DFT results

ordered Mg₀.₅Cd₀.₅Te [P3m1, #156] / r2SCAN / calculated smallest direct gap: 1.839 eV
wurtzite InAs [P6₃mc, #186], (10-10) facet, 15.1 Å thin film / HSE06 / calculated smallest direct gap: 0.919 eV [expt.: InAs (wurtzite, P63mc): band gap = 0.48 eV (nanostructure, 10 K, polarized photocurrent spectroscopy)]